First-principles data

Crystal; Symmetry; Case; Functional; Remark; Result; expt.
face-centered cubic platinum; -; substitutional gold, 1 out of 27; revPBE; doubtful: it includes the strain energy of another functional's geometry; substitution energy 0.34 eV; -
ordered Mg0.5Zn0.5O; R-3m, no. 166; aluminum replacing zinc, 1 out of 7; DFT-PBE; -; "lattice constant a 3.052 Å; lattice constant c 14.84 Å; mean distance from the doped site to its 6 nearest neighbours 2.006 Å; change in volume per atom 0.890 %"; -
ε-gallium(II) telluride; -; 2D slab, number of layers: 2; PBE+rVV10L; -; calculated band gap 0.84 eV; GaTe (C2/m): band gap 1.67 eV (nanostructure, 4 layers, room-temperature photoluminescence peak)
SbAsP2; P1, no. 1; 2D slab, number of layers: 3; DFT (LDA); doubtful; work function 3.97 eV; -
MgZn3S4; Pmn21; (100) surface, 9.6 Å film; PBE+D3(BJ); -; ionization potential 6.01 eV; -
gamma-InSe; R3m; sheet, 1 layer; DFT (LDA); -; ionization potential 6.23 eV; -
ST12 germanium; -; -; PET-OMat-S (machine-learned potential); -; volume 21.6 Å³ per atom; volume 20.45 Å³/atom (diffraction)
wurtzite zinc(II) selenide; -; (11-20)-oriented surface, 6.0 Å thin film; PET-OMat-S (machine-learned potential); -; surface energy 0.28 J/m²; ZnSe (F-43m): surface energy 0.6 J/m² ((110) face, fracture energy, fracture experiments)